First-principles data

According to HSE06, Sn2F3I (space group Cmcm, No. 63) (remark: doubtful: it includes the strain energy of another functional's geometry) has a ΔE_f of -1.87 eV/atom.
As measured, unstrained Mg2PN3 (Cmc21) has a volume of 10.87 Å³/atom (diffraction). At the r2SCAN level, wurtzite-derived Mg2PN3 (+1% biaxial strain in the (100) plane) shows a V/N of 10.9 Å³ per atom.